{"compound": "In2GaAlN4", "space_group": "Pm", "method": "TPSS", "volume [Å³/atom]": 13.4}
{"compound": "CoNi₂Cu₂", "space_group": "No. 160", "system": "-1.5% biaxial strain in the (0001) plane", "method": "MACE-MPA-0 (machine-learned potential)", "volume [Å³/atom]": 11.0}
{"compound": "Ti₂CN", "space_group": "No. 59", "system": "+1.6% uniaxial strain along [010]", "method": "PET-OMat-S (machine-learned potential)", "volume [Å³/atom]": 10.0}
{"compound": "alpha-sodium cobalt oxide", "system": "at 5 GPa", "method": "PBE", "volume [Å³/atom]": 9.3}
{"compound": "ordered Mg₀.₇₅Zn₀.₂₅O", "space_group": "No. 123", "method": "RPBE", "volume [Å³/atom]": 10.2}
{"compound": "RuNi₃Sn₄", "space_group": "No. 146", "method": "PBE", "volume [Å³/atom]": 16.7}
{"compound": "Te", "space_group": "Pm-3m", "system": "started as Pm-3m", "observed": "Te (P3121): volume 34.00 Å³/atom (diffraction)", "method": "rev-vdW-DF2", "volume [Å³/atom]": 32.4}
{"compound": "MgSiAs₂ (magnesium silicon arsenide)", "space_group": "No. 33", "method": "LDA", "volume [Å³/atom]": 23.0}
{"compound": "calcite-type manganese carbonate", "system": "-0.5% uniaxial strain along [11-20]", "observed": "unstrained MnCO3 (R-3c): volume 10.32 Å³/atom (diffraction)", "method": "PBEsol", "volume [Å³/atom]": 10.0}
{"compound": "TiSiO4", "space_group": "C2", "system": "+1% biaxial strain in the (100) plane", "method": "rigid-ion Morse (force field)", "volume [Å³/atom]": 18.5}
{"compound": "NiSnH₃", "space_group": "No. 63", "method": "PBE+D3(BJ)", "volume [Å³/atom]": 11.2}
{"compound": "ordered ZnS₀.₅Te₀.₅", "space_group": "No. 160", "system": "+1.6% biaxial strain in the (0001) plane", "method": "PBE+D3", "volume [Å³/atom]": 24.6}